Relaxed structures from a DFT study of interstitial Pd in ZnSe (F-43m)

They can include metastable forms and reference structures, such as a clean host or a free molecule. Learned potentials proposed many of the starting structures, and made any amorphous part.

A periodic cell (PdSe27Zn27), relaxed in r2SCAN with forces of up to 0.12 eV/Å left:
55
Lattice="-8.4998 0 8.4998 0 8.4998 8.4998 -8.4998 8.4998 0" pbc="T T T"
Zn -2.824 2.818 0.015
Zn -5.666 5.665 0.006
Zn -2.825 0.001 2.826
Zn -5.667 2.835 2.835
Zn -0.016 2.816 2.824
Zn -8.494 5.665 2.834
Zn -2.836 5.668 2.837
Zn -5.671 8.492 2.831
Se -4.249 4.243 4.253
Se -7.082 7.075 4.252
Se -9.922 9.908 4.251
Zn -8.492 8.507 5.647
Zn -8.485 2.815 5.681
Zn -2.834 2.835 5.668
Zn -11.268 5.732 5.728
Zn -5.665 5.668 5.666
Zn -0.007 5.666 5.67
Zn -14.175 8.5 5.677
Zn -2.828 8.491 5.675
Zn -5.709 11.304 5.705
Se -7.077 4.241 7.083
Se -9.883 7.111 7.118
Se -4.248 7.074 7.085
Se -12.751 9.909 7.08
Se -7.094 9.902 7.099
Se -9.918 12.743 7.086
Zn -5.678 2.816 8.489
Zn -8.5 5.638 8.502
Zn -2.833 5.665 8.498
Zn -11.355 8.507 8.509
Zn -5.644 8.507 8.494
Zn -8.5 11.351 8.502
Zn -8.5 16.989 8.502
Se -9.921 4.241 9.923
Se -12.75 7.075 9.92
Se -7.115 7.113 9.886
Se -15.586 9.903 9.917
Se -9.904 9.901 9.907
Se -4.247 9.909 9.925
Se -12.77 12.747 9.873
Se -7.081 12.742 9.919
Se -9.915 15.568 9.919
Zn -5.733 5.73 11.273
Zn -11.294 11.305 11.297
Zn -8.508 8.507 11.357
Se -15.634 12.747 12.731
Se -9.918 7.075 12.754
Se -12.748 9.868 12.754
Se -7.076 9.909 12.754
Se -9.864 12.744 12.773
Pd -12.75 12.811 12.752
Se -12.751 15.62 12.75
Se -9.912 9.903 15.59
Se -12.729 12.745 15.63
Se -15.583 15.568 15.586

A periodic cell (PdSe27Zn27, charge +1, net moment 1 μB), relaxed in r2SCAN with forces of up to 0.11 eV/Å left:
55
Lattice="-8.4998 0 8.4998 0 8.4998 8.4998 -8.4998 8.4998 0" pbc="T T T"
Zn -2.72 2.745 0.038
Zn -5.674 5.688 0.052
Zn -2.709 0.05 2.705
Zn -0.031 2.746 2.714
Zn -5.658 2.842 2.844
Zn -8.479 5.658 2.84
Zn -2.842 5.669 2.845
Zn -5.665 8.485 2.847
Se -4.248 4.247 4.253
Se -7.084 7.071 4.257
Se -9.906 9.908 4.252
Zn -11.196 5.745 5.639
Zn -5.672 0.051 5.676
Zn -8.482 2.836 5.672
Zn -2.84 2.844 5.662
Zn -5.667 5.665 5.669
Zn -0.05 5.69 5.678
Zn -8.502 8.483 5.655
Zn -2.847 8.488 5.667
Zn -5.731 11.183 5.713
Se -7.083 4.25 7.086
Se -9.909 7.108 7.131
Se -4.254 7.072 7.088
Se -12.742 9.927 7.088
Se -7.133 9.874 7.139
Se -9.924 12.738 7.085
Zn -5.671 2.836 8.482
Zn -8.491 5.654 8.499
Zn -2.839 5.66 8.481
Zn -11.352 8.537 8.532
Zn -5.652 8.482 8.508
Zn -8.533 11.356 8.535
Se -9.917 4.25 9.92
Se -12.741 7.089 9.934
Se -7.124 7.108 9.92
Se -15.558 9.872 9.887
Se -4.248 9.91 9.91
Se -12.755 12.742 9.896
Se -7.08 12.736 9.927
Se -9.878 15.538 9.882
Se -9.948 9.947 9.953
Zn -5.639 5.735 11.202
Zn -8.53 8.537 11.356
Zn -11.377 11.374 11.381
Se -9.931 7.09 12.747
Se -7.083 9.926 12.747
Se -15.737 12.693 12.734
Se -12.705 15.723 12.72
Se -12.763 9.893 12.763
Se -9.891 12.744 12.757
Pd -13.601 13.555 13.61
Se -9.885 9.874 15.563
Se -15.555 15.557 15.56
Se -12.725 12.696 15.737
Zn -16.963 16.966 16.962

A periodic cell (PdSe64Zn64, charge +2), relaxed in r2SCAN:
129
Lattice="-11.333 0 11.333 0 11.333 11.333 -11.333 11.333 0" pbc="T T T"
Zn -0.014 0.025 0.015
Zn -2.821 2.813 0.014
Zn -2.819 0.025 2.818
Zn -0.012 2.813 2.82
Zn -5.644 2.896 2.792
Zn -8.497 5.678 2.825
Zn -5.667 8.477 2.827
Zn -8.524 11.278 2.801
Se -4.235 4.278 4.239
Se -7.083 7.074 4.242
Se -9.929 9.872 4.24
Se -12.747 12.747 4.256
Zn -5.619 0.187 5.619
Zn -2.788 2.896 5.646
Zn -11.369 11.278 5.643
Zn -8.545 13.996 5.622
Zn -8.51 2.897 5.659
Zn -11.35 5.679 5.671
Zn -5.661 5.677 5.664
Zn -8.503 8.476 5.666
Zn -2.82 8.476 5.67
Zn -5.661 11.27 5.662
Se -7.083 4.275 7.084
Se -9.93 7.074 7.083
Se -4.236 7.073 7.085
Se -12.797 9.868 7.083
Se -7.083 9.878 7.084
Se -9.954 12.657 7.088
Se -15.541 12.836 7.091
Se -12.694 15.621 7.087
Zn -8.547 0.187 8.546
Zn -11.379 2.897 8.52
Zn -5.657 2.896 8.508
Zn -8.505 5.677 8.503
Zn -2.817 5.678 8.496
Zn -11.346 8.477 8.497
Zn -5.664 8.476 8.501
Zn -16.99 8.8 8.518
Zn -8.505 11.271 8.504
Zn -2.797 11.276 8.524
Zn -14.146 11.375 8.467
Zn -5.62 13.994 8.546
Zn -11.351 14.115 8.47
Zn -8.521 16.702 8.533
Se -9.931 4.278 9.928
Se -12.788 7.068 9.902
Se -7.083 7.074 9.925
Se -9.931 9.873 9.928
Se -4.237 9.871 9.928
Se -12.747 12.741 9.922
Se -15.564 15.612 9.932
Se -12.709 18.411 9.908
Se -15.545 9.996 9.958
Se -7.088 12.657 9.954
Se -18.407 12.835 9.957
Se -9.954 15.483 9.96
Zn -11.351 5.675 11.344
Zn -5.67 5.678 11.342
Zn -14.157 8.492 11.344
Zn -8.499 8.478 11.34
Zn -11.327 11.32 11.327
Zn -14.171 14.161 11.328
Zn -11.339 16.98 11.342
Zn -14.15 19.82 11.345
Zn -8.523 2.895 11.374
Zn -5.642 11.277 11.366
Zn -17.035 11.375 11.356
Zn -8.465 14.115 11.355
Se -12.749 4.239 12.75
Se -15.592 7.069 12.721
Se -18.415 9.868 12.708
Se -9.921 12.742 12.748
Se -4.257 12.747 12.749
Se -7.086 15.621 12.703
Se -9.909 18.412 12.718
Se -12.75 21.253 12.75
Se -9.907 7.069 12.779
Se -12.749 9.91 12.75
Se -7.083 9.867 12.793
Se -21.241 12.747 12.752
Se -15.578 12.742 12.752
Se -18.414 15.62 12.798
Se -12.75 15.567 12.75
Se -15.59 18.411 12.783
Zn -8.464 11.375 14.143
Zn -17.035 14.115 14.145
Zn -14.15 5.674 14.155
Zn -11.343 8.491 14.155
Zn -14.173 11.32 14.172
Zn -11.329 14.161 14.172
Zn -19.87 16.983 14.221
Zn -14.161 16.98 14.158
Zn -11.348 19.821 14.155
Zn -16.956 19.857 14.208
Se -9.955 9.996 15.542
Se -18.411 12.658 15.548
Se -7.092 12.836 15.543
Se -15.545 15.483 15.542
Se -12.712 7.068 15.597
Se -15.568 9.873 15.573
Se -12.752 12.741 15.579
Se -21.232 15.518 15.595
Se -9.936 15.613 15.568
Se -12.79 18.413 15.592
Se -15.6 21.313 15.594
Se -18.404 18.405 15.723
Zn -8.509 8.797 16.978
Zn -11.354 11.374 17.033
Zn -14.149 14.115 17.031
Zn -16.979 16.702 16.968
Zn -22.599 16.981 16.964
Zn -14.217 19.862 16.955
Se -12.701 9.867 18.418
Se -15.545 12.656 18.413
Se -9.958 12.836 18.408
Se -18.415 15.321 18.418
Se -12.805 15.621 18.413
Se -21.095 18.404 18.431
Pd -18.417 18.417 18.416
Se -15.737 18.406 18.403
Se -18.417 21.517 18.414
Zn -14.236 16.983 19.867
Zn -22.614 19.86 19.877
Se -18.427 18.406 21.11
Se -12.751 12.747 21.244
Se -15.6 15.518 21.239
Se -21.232 21.313 21.238
Zn -16.964 16.986 22.61
Zn -19.876 19.858 22.625

A periodic cell (PdSe64Zn64), relaxed in r2SCAN:
129
Lattice="-11.333 0 11.333 0 11.333 11.333 -11.333 11.333 0" pbc="T T T"
Zn -8.488 8.493 0.032
Zn -5.562 5.564 0.058
Zn -5.65 2.827 2.827
Zn -8.493 5.664 2.831
Zn -11.333 8.498 2.837
Se -4.241 4.242 4.241
Se -7.077 7.077 4.247
Se -9.913 9.914 4.249
Se -12.741 12.741 4.237
Zn -5.564 0.054 5.564
Zn -2.827 2.827 5.649
Zn -0.057 5.564 5.563
Zn -8.493 2.834 5.662
Zn -11.326 5.665 5.663
Zn -5.659 5.662 5.658
Zn -14.143 8.498 5.666
Zn -8.496 8.498 5.662
Zn -11.329 11.332 5.662
Zn -8.496 14.148 5.666
Se -7.077 4.247 7.077
Se -9.912 7.08 7.081
Se -4.247 7.077 7.077
Se -12.742 9.92 7.084
Se -7.08 9.913 7.08
Se -9.919 12.743 7.084
Se -15.561 12.76 7.075
Se -12.761 15.56 7.075
Zn -8.495 0.038 8.493
Zn -11.336 2.842 8.497
Zn -5.662 2.833 8.492
Zn -14.149 5.67 8.496
Zn -8.496 5.664 8.495
Zn -2.831 5.664 8.492
Zn -16.902 8.545 8.534
Zn -11.329 8.499 8.498
Zn -5.663 8.498 8.495
Zn -0.034 8.495 8.488
Zn -14.154 11.345 8.494
Zn -8.498 11.331 8.498
Zn -5.667 14.149 8.495
Zn -11.341 14.157 8.494
Zn -8.541 16.898 8.537
Se -9.915 4.25 9.915
Se -12.745 7.084 9.92
Se -7.081 7.08 9.912
Se -9.916 9.915 9.916
Se -4.249 9.915 9.913
Se -7.084 12.744 9.919
Se -18.411 12.768 9.924
Se -12.751 12.752 9.922
Se -15.579 15.579 9.91
Se -12.766 18.41 9.923
Se -15.557 9.954 9.951
Se -9.952 15.558 9.951
Zn -14.134 2.805 11.327
Zn -8.498 2.841 11.334
Zn -11.33 5.666 11.329
Zn -5.664 5.665 11.325
Zn -14.158 8.498 11.341
Zn -8.498 8.5 11.329
Zn -2.838 8.499 11.332
Zn -11.333 11.335 11.333
Zn -5.663 11.333 11.328
Zn -14.169 14.173 11.338
Zn -8.494 14.159 11.341
Zn -17.011 11.36 11.355
Zn -11.356 17.016 11.355
Se -12.742 4.239 12.742
Se -9.921 7.084 12.745
Se -7.084 9.921 12.742
Se -21.24 12.731 12.731
Se -4.237 12.741 12.741
Se -18.412 15.583 12.745
Se -15.582 18.411 12.744
Se -12.729 21.238 12.729
Se -15.561 7.075 12.762
Se -18.409 9.927 12.768
Se -12.752 9.924 12.751
Se -15.585 12.766 12.764
Se -9.922 12.753 12.751
Se -12.763 15.587 12.763
Se -7.074 15.56 12.762
Se -9.923 18.41 12.766
Zn -11.328 2.805 14.134
Zn -8.496 5.67 14.147
Zn -5.667 8.498 14.143
Zn -14.134 22.661 14.133
Zn -14.159 5.655 14.159
Zn -16.995 8.496 14.164
Zn -11.342 8.498 14.157
Zn -19.829 11.337 14.171
Zn -14.17 11.342 14.169
Zn -8.495 11.346 14.154
Zn -16.999 14.188 14.183
Zn -11.339 14.174 14.169
Zn -14.184 17.002 14.183
Se -21.232 15.542 15.543
Se -15.542 21.23 15.542
Se -12.761 7.075 15.562
Se -15.58 9.912 15.58
Se -9.952 9.955 15.556
Se -18.411 12.746 15.582
Se -12.765 12.767 15.584
Se -7.074 12.76 15.562
Se -15.61 15.612 15.609
Se -9.91 15.579 15.58
Se -18.421 18.423 15.553
Se -12.744 18.411 15.582
Zn -8.536 8.543 16.902
Zn -14.165 8.496 16.995
Zn -16.996 11.331 16.996
Zn -11.357 11.361 17.009
Zn -14.185 14.189 16.998
Zn -17.043 17.044 17.042
Se -21.432 18.367 18.34
Se -12.769 9.927 18.409
Se -15.582 12.747 18.411
Se -9.925 12.769 18.41
Se -18.422 15.551 18.421
Se -12.746 15.583 18.412
Se -15.553 18.423 18.42
Se -18.362 21.425 18.354
Pd -19.238 19.217 19.245
Zn -14.172 11.338 19.829
Se -12.731 12.731 21.241
Se -15.543 15.542 21.232
Se -21.225 21.224 21.226
Se -18.342 18.362 21.434
Zn -22.635 22.639 22.635

A periodic cell (PdSe64Zn64, charge +1, net moment 1 μB), relaxed in r2SCAN:
129
Lattice="-11.333 0 11.333 0 11.333 11.333 -11.333 11.333 0" pbc="T T T"
Zn -0.007 0.017 0.008
Zn -2.825 2.826 0.008
Zn -2.825 0.017 2.825
Zn -0.007 2.826 2.825
Zn -5.654 2.874 2.809
Zn -8.497 5.679 2.827
Zn -5.668 8.495 2.827
Zn -8.514 11.302 2.811
Se -4.242 4.27 4.244
Se -7.083 7.085 4.245
Se -9.924 9.898 4.244
Se -12.749 12.751 4.253
Zn -5.63 0.123 5.629
Zn -8.534 14.056 5.633
Zn -8.503 2.877 5.663
Zn -2.808 2.875 5.654
Zn -11.342 5.68 5.67
Zn -5.663 5.681 5.663
Zn -8.503 8.494 5.664
Zn -2.824 8.494 5.669
Zn -11.358 11.302 5.653
Zn -5.663 11.298 5.664
Se -7.083 4.272 7.083
Se -9.924 7.085 7.083
Se -4.242 7.084 7.083
Se -12.778 9.894 7.082
Se -7.083 9.897 7.083
Se -9.941 12.695 7.086
Se -15.557 12.808 7.087
Se -12.719 15.61 7.082
Zn -8.537 0.123 8.535
Zn -11.36 2.875 8.511
Zn -5.664 2.877 8.502
Zn -8.504 5.682 8.502
Zn -2.824 5.679 8.496
Zn -11.343 8.495 8.497
Zn -5.663 8.493 8.502
Zn -16.97 8.714 8.536
Zn -8.503 11.298 8.502
Zn -2.808 11.301 8.513
Zn -14.149 11.371 8.476
Zn -11.349 14.138 8.476
Zn -5.632 14.056 8.534
Zn -8.529 16.804 8.539
Se -9.925 4.271 9.922
Se -12.769 7.08 9.91
Se -7.083 7.085 9.922
Se -9.925 9.895 9.923
Se -4.241 9.898 9.923
Se -7.086 12.695 9.941
Se -18.412 12.808 9.941
Se -12.749 12.752 9.924
Se -15.574 15.608 9.923
Se -12.73 18.421 9.911
Se -15.546 9.983 9.954
Se -9.95 15.519 9.953
Zn -11.342 5.678 11.338
Zn -5.669 5.679 11.338
Zn -14.158 8.498 11.342
Zn -8.498 8.495 11.338
Zn -11.329 11.331 11.328
Zn -14.17 14.176 11.329
Zn -11.34 17.007 11.342
Zn -14.158 19.831 11.338
Zn -8.513 2.874 11.356
Zn -5.652 11.302 11.355
Zn -17.024 11.371 11.351
Zn -8.475 14.138 11.35
Se -12.749 4.25 12.75
Se -15.586 7.081 12.736
Se -18.416 9.895 12.726
Se -12.75 9.92 12.749
Se -21.245 12.751 12.75
Se -9.924 12.752 12.749
Se -4.253 12.751 12.75
Se -12.749 15.583 12.75
Se -7.082 15.609 12.724
Se -9.912 18.421 12.735
Se -12.749 21.253 12.75
Se -9.913 7.081 12.763
Se -7.082 9.895 12.774
Se -15.575 12.752 12.75
Se -18.417 15.609 12.775
Se -15.586 18.421 12.764
Zn -8.476 11.371 14.147
Zn -17.025 14.138 14.149
Zn -14.158 5.677 14.161
Zn -11.343 8.497 14.155
Zn -14.171 11.331 14.171
Zn -11.329 14.177 14.171
Zn -19.859 16.994 14.19
Zn -14.159 17.007 14.158
Zn -11.341 19.832 14.161
Zn -16.975 19.851 14.187
Se -9.955 9.984 15.543
Se -15.549 15.519 15.547
Se -12.73 7.08 15.589
Se -15.574 9.894 15.577
Se -18.412 12.695 15.559
Se -12.751 12.752 15.576
Se -7.088 12.808 15.558
Se -21.239 15.549 15.591
Se -9.925 15.608 15.576
Se -18.414 18.418 15.635
Se -12.769 18.422 15.589
Se -15.593 21.286 15.589
Zn -8.532 8.711 16.959
Zn -11.351 11.371 17.023
Zn -14.151 14.138 17.024
Zn -16.972 16.804 16.958
Zn -22.633 16.993 16.975
Zn -14.196 19.852 16.974
Se -12.72 9.894 18.418
Se -15.557 12.694 18.414
Se -9.943 12.809 18.412
Se -18.415 15.4 18.417
Se -12.78 15.611 18.418
Se -21.184 18.417 18.42
Pd -18.417 18.432 18.416
Se -15.649 18.418 18.412
Se -18.418 21.442 18.414
Zn -14.201 16.995 19.856
Zn -22.636 19.85 19.858
Se -12.749 12.751 21.247
Se -15.592 15.55 21.243
Se -18.417 18.418 21.196
Se -21.239 21.286 21.243
Zn -16.975 16.995 22.641
Zn -19.857 19.85 22.644

A periodic cell (PdSe64Zn64), relaxed in r2SCAN with forces of up to 0.12 eV/Å left:
129
Lattice="-11.333 0 11.333 0 11.333 11.333 -11.333 11.333 0" pbc="T T T"
Zn -8.478 8.49 0.025
Zn -5.55 5.55 0.076
Zn -5.651 2.826 2.825
Zn -8.494 5.67 2.824
Zn -11.333 8.498 2.838
Zn -8.495 11.337 2.841
Se -4.24 4.237 4.239
Se -7.075 7.075 4.244
Se -12.743 12.742 4.235
Se -9.913 9.913 4.251
Zn -0.078 5.548 5.549
Zn -5.573 0.079 5.569
Zn -2.827 2.825 5.649
Zn -8.501 2.841 5.663
Zn -11.331 5.672 5.661
Zn -5.659 5.661 5.657
Zn -14.159 8.504 5.668
Zn -8.495 8.497 5.66
Zn -11.331 11.332 5.662
Zn -8.495 14.149 5.664
Se -7.078 4.248 7.077
Se -9.914 7.082 7.08
Se -4.245 7.075 7.074
Se -12.746 9.919 7.084
Se -7.08 9.91 7.079
Se -9.916 12.741 7.082
Se -15.565 12.765 7.082
Se -12.761 15.557 7.077
Zn -8.497 0.038 8.494
Zn -11.338 2.847 8.496
Zn -5.665 2.84 8.499
Zn -14.159 5.673 8.495
Zn -8.497 5.669 8.495
Zn -2.826 5.669 8.492
Zn -16.955 8.521 8.514
Zn -11.332 8.501 8.497
Zn -5.662 8.497 8.492
Zn -0.028 8.492 8.477
Zn -14.16 11.341 8.497
Zn -8.498 11.329 8.496
Zn -11.336 14.157 8.494
Zn -5.668 14.152 8.493
Zn -8.525 16.928 8.513
Se -9.915 4.253 9.915
Se -12.748 7.083 9.916
Se -7.081 7.082 9.913
Se -15.567 9.935 9.927
Se -9.917 9.915 9.916
Se -4.252 9.913 9.912
Se -12.748 12.749 9.921
Se -7.084 12.743 9.915
Se -18.413 12.765 9.928
Se -15.577 15.587 9.91
Se -9.937 15.564 9.934
Se -12.758 18.414 9.924
Zn -8.498 2.846 11.336
Zn -11.333 5.668 11.331
Zn -5.662 5.671 11.329
Zn -14.164 8.499 11.333
Zn -8.499 8.501 11.33
Zn -2.84 8.499 11.331
Zn -17.001 11.347 11.341
Zn -11.335 11.333 11.334
Zn -5.664 11.332 11.328
Zn -14.169 14.173 11.335
Zn -8.496 14.16 11.334
Zn -11.346 17.008 11.344
Se -12.742 4.229 12.74
Se -9.918 7.082 12.746
Se -12.751 9.915 12.749
Se -7.085 9.919 12.745
Se -21.234 12.727 12.729
Se -4.237 12.742 12.741
Se -9.922 12.751 12.746
Se -18.41 15.589 12.747
Se -12.736 21.233 12.735
Se -15.556 7.071 12.765
Se -18.41 9.933 12.765
Se -15.582 12.758 12.758
Se -12.76 15.586 12.759
Se -7.077 15.558 12.761
Se -15.586 18.416 12.75
Se -9.926 18.414 12.757
Zn -22.656 14.135 14.133
Zn -14.143 22.66 14.14
Zn -14.156 5.647 14.155
Zn -8.497 5.672 14.155
Zn -16.996 8.495 14.157
Zn -11.335 8.499 14.162
Zn -5.67 8.504 14.157
Zn -14.168 11.336 14.166
Zn -8.5 11.342 14.157
Zn -17 14.179 14.174
Zn -11.336 14.173 14.167
Zn -14.179 17.005 14.177
Se -21.236 15.542 15.548
Se -12.765 7.071 15.556
Se -15.577 9.901 15.576
Se -9.93 9.936 15.564
Se -18.405 12.743 15.586
Se -12.759 12.759 15.581
Se -7.083 12.766 15.563
Se -15.601 15.599 15.599
Se -9.911 15.587 15.577
Se -18.421 18.421 15.567
Se -12.751 18.416 15.585
Se -15.553 21.238 15.551
Zn -14.158 8.495 16.994
Zn -8.515 8.522 16.953
Zn -16.993 11.323 16.992
Zn -11.343 11.348 16.998
Zn -14.177 14.18 16.998
Zn -17.027 17.027 17.024
Se -21.443 18.355 18.307
Se -18.354 21.419 18.348
Se -12.767 9.934 18.409
Se -15.588 12.745 18.405
Se -9.93 12.767 18.412
Se -18.418 15.555 18.415
Se -12.749 15.59 18.409
Se -15.569 18.422 18.419
Pd -19.42 19.342 19.424
Zn -14.177 11.339 19.825
Se -12.731 12.728 21.233
Se -15.548 15.543 21.235
Se -21.242 21.235 21.241
Se -18.313 18.348 21.443
Zn -14.136 14.135 22.654
Zn -22.655 22.651 22.652

A periodic cell (PdSe64Zn64), relaxed in r2SCAN:
129
Lattice="-11.333 0 11.333 0 11.333 11.333 -11.333 11.333 0" pbc="T T T"
Zn -0.008 0.002 0.005
Zn -2.838 0.009 2.831
Zn -5.667 2.855 2.823
Zn -8.492 5.67 2.825
Zn -2.839 5.676 2.847
Zn -5.666 8.497 2.853
Zn -8.535 11.329 2.866
Zn -11.341 14.148 2.863
Se -4.253 4.256 4.255
Se -7.086 7.081 4.256
Se -9.938 9.907 4.271
Se -12.76 12.739 4.268
Zn -5.659 0.025 5.656
Zn -8.499 2.843 5.664
Zn -2.836 2.846 5.667
Zn -11.322 5.684 5.655
Zn -5.67 5.668 5.673
Zn -0.004 5.671 5.672
Zn -8.499 8.5 5.67
Zn -2.835 8.502 5.672
Zn -11.362 11.317 5.693
Zn -5.671 11.332 5.672
Zn -8.535 14.141 5.675
Se -7.086 4.25 7.091
Se -9.906 7.081 7.08
Se -4.251 7.082 7.088
Se -12.769 9.901 7.104
Se -7.085 9.915 7.088
Se -9.936 12.735 7.097
Se -15.587 12.77 7.079
Se -12.751 15.587 7.087
Zn -8.514 0.012 8.505
Zn -11.333 2.831 8.506
Zn -5.669 2.838 8.507
Zn -8.502 5.67 8.505
Zn -2.838 5.667 8.506
Zn -11.308 8.496 8.518
Zn -5.669 8.501 8.504
Zn -0.007 8.502 8.504
Zn -8.496 11.338 8.505
Zn -2.835 11.333 8.503
Zn -14.171 11.373 8.508
Zn -11.333 14.178 8.506
Zn -5.667 14.151 8.508
Zn -8.518 17.009 8.509
Pd -14.682 7.957 8.998
Se -9.905 4.23 9.922
Se -7.084 7.081 9.922
Se -9.902 9.93 9.926
Se -4.252 9.916 9.921
Se -7.086 12.749 9.924
Se -18.437 12.763 9.923
Se -12.741 12.769 9.926
Se -15.588 15.583 9.925
Se -9.922 15.587 9.925
Se -12.755 18.416 9.922
Se -12.569 7.033 10.003
Se -15.636 10.095 9.988
Zn -16.969 5.704 11.302
Zn -8.499 8.502 11.336
Zn -2.839 8.502 11.339
Zn -5.67 11.334 11.338
Zn -11.318 11.354 11.328
Zn -19.84 14.163 11.349
Zn -14.173 14.169 11.34
Zn -8.49 14.186 11.337
Zn -2.84 14.158 11.333
Zn -17.006 16.999 11.342
Zn -11.343 17 11.34
Zn -8.526 19.831 11.336
Zn -11.265 5.566 11.442
Zn -14.141 8.53 11.405
Zn -17.106 11.397 11.439
Se -7.065 15.608 12.733
Se -12.768 4.217 12.787
Se -15.58 7.092 12.771
Se -9.903 7.083 12.774
Se -18.457 9.898 12.789
Se -12.727 9.945 12.769
Se -7.086 9.916 12.756
Se -21.26 12.745 12.763
Se -15.589 12.761 12.774
Se -9.908 12.765 12.752
Se -4.256 12.751 12.752
Se -18.425 15.578 12.76
Se -12.757 15.582 12.757
Se -15.589 18.415 12.756
Se -9.926 18.414 12.756
Se -12.755 21.251 12.753
Zn -11.329 8.505 14.176
Zn -5.668 8.503 14.172
Zn -14.17 11.339 14.178
Zn -8.497 11.346 14.166
Zn -17.016 14.16 14.175
Zn -11.331 14.174 14.168
Zn -19.839 16.994 14.176
Zn -14.175 17.001 14.172
Zn -11.339 19.833 14.167
Se -12.748 7.087 15.587
Se -15.584 9.919 15.59
Se -9.912 9.926 15.585
Se -18.43 12.742 15.594
Se -12.748 12.752 15.586
Se -7.081 12.767 15.576
Se -21.257 15.578 15.593
Se -15.59 15.561 15.575
Se -9.911 15.588 15.578
Se -18.437 18.416 15.574
Se -12.748 18.414 15.574
Se -15.59 21.267 15.571
Zn -17.114 16.89 16.937
Zn -8.506 8.504 17.001
Zn -11.333 11.338 17.002
Zn -14.171 14.16 16.998
Zn -14.183 19.83 16.973
Se -15.674 18.366 18.227
Se -12.75 9.918 18.418
Se -15.584 12.746 18.417
Se -9.918 12.757 18.414
Se -18.458 15.545 18.44
Se -12.729 15.57 18.395
Se -21.254 18.421 18.417
Se -18.433 21.281 18.399
Zn -14.157 16.92 19.795
Zn -17.076 19.876 19.826
Se -15.583 15.561 21.248
Se -12.751 12.749 21.251
Se -18.442 18.425 21.252
Se -21.259 21.255 21.251

A periodic cell (PdSe27Zn27), relaxed in r2SCAN with forces of up to 0.13 eV/Å left:
55
Lattice="-8.4998 0 8.4998 0 8.4998 8.4998 -8.4998 8.4998 0" pbc="T T T"
Zn -2.835 0.049 2.827
Zn -5.665 2.876 2.821
Se -4.246 4.281 4.237
Se -7.087 7.12 4.241
Se -9.918 9.964 4.238
Zn -8.499 2.882 5.65
Zn -5.679 0.041 5.65
Zn -2.836 2.878 5.66
Zn -11.324 5.724 5.672
Zn -5.658 5.692 5.676
Zn -8.511 8.564 5.671
Pd -8.766 5.402 5.932
Se -4.245 7.125 7.08
Se -12.755 9.941 7.073
Se -7.07 9.961 7.082
Se -9.918 12.779 7.079
Se -6.912 4.21 7.18
Se -9.98 7.287 7.161
Zn -8.515 0.044 8.473
Zn -11.325 2.886 8.49
Zn -14.176 5.7 8.48
Zn -8.492 5.713 8.497
Zn -2.831 5.713 8.487
Zn -5.662 8.547 8.498
Zn -8.502 11.373 8.489
Zn -11.442 8.601 8.6
Zn -14.091 11.267 8.606
Se -9.91 4.291 9.909
Se -12.783 7.092 9.942
Se -7.074 7.12 9.915
Se -15.603 9.921 9.933
Se -9.909 9.939 9.917
Se -4.243 9.958 9.908
Se -12.747 12.791 9.917
Se -7.078 12.779 9.901
Se -9.922 15.631 9.898
Zn -8.503 2.889 11.33
Zn -11.324 5.7 11.332
Zn -5.663 5.718 11.338
Zn -14.18 8.536 11.34
Zn -8.491 8.531 11.334
Zn -11.437 11.264 11.26
Zn -8.518 14.197 11.299
Se -10.013 12.723 12.568
Se -9.913 7.113 12.746
Se -7.084 9.956 12.739
Se -15.58 12.789 12.747
Se -12.744 15.625 12.749
Se -12.775 9.921 12.768
Zn -8.501 5.706 14.163
Zn -11.321 8.535 14.169
Zn -14.166 11.389 14.17
Se -9.914 9.962 15.567
Se -12.74 12.793 15.575
Se -15.584 15.619 15.574

A periodic cell (PdSe27Zn27, charge +1, net moment 1 μB), relaxed in r2SCAN with forces of up to 0.13 eV/Å left:
55
Lattice="-8.4998 0 8.4998 0 8.4998 8.4998 -8.4998 8.4998 0" pbc="T T T"
Pd -2.192 3.323 3.412
Se -7.052 7.052 4.228
Se -4.359 4.258 4.257
Se -9.827 9.732 4.253
Zn -8.503 14.092 5.604
Zn -5.669 5.765 5.748
Zn -8.369 8.441 5.748
Zn -11.382 11.315 5.785
Se -7.039 4.216 7.07
Se -9.888 7.058 7.06
Se -4.178 7.082 7.108
Se -12.745 9.832 7.075
Se -7.01 9.902 7.102
Se -9.885 12.71 7.088
Zn -8.36 5.778 8.433
Zn -11.294 8.472 8.499
Zn -5.587 8.514 8.519
Zn -14.12 11.307 8.479
Zn -8.475 11.3 8.496
Zn -11.294 14.124 8.502
Se -9.881 4.285 9.733
Se -15.529 9.83 9.843
Se -12.756 7.051 9.866
Se -7.004 7.089 9.93
Se -9.885 9.879 9.902
Se -4.169 9.904 9.933
Se -12.71 12.702 9.897
Se -7.053 12.708 9.893
Se -9.862 15.525 9.891
Zn -8.318 2.861 11.153
Zn -11.328 5.769 11.308
Zn -14.126 8.476 11.329
Zn -8.469 8.492 11.319
Zn -11.295 11.303 11.316
Zn -5.668 11.288 11.304
Zn -14.103 14.131 11.315
Zn -8.463 14.118 11.315
Zn -11.288 16.907 11.308
Se -9.881 7.071 12.735
Se -12.714 9.88 12.726
Se -7.055 9.88 12.739
Se -15.527 12.715 12.707
Se -9.877 12.711 12.73
Se -12.709 15.532 12.741
Zn -11.296 8.495 14.145
Zn -14.129 11.303 14.13
Zn -8.466 11.31 14.141
Zn -11.29 14.121 14.143
Zn -14.158 16.935 14.124
Se -12.727 12.714 15.543
Se -15.572 15.51 15.525
Se -9.87 9.88 15.552
Zn -11.315 11.292 16.924
Zn -16.983 16.928 16.937
Zn -14.159 14.116 16.951
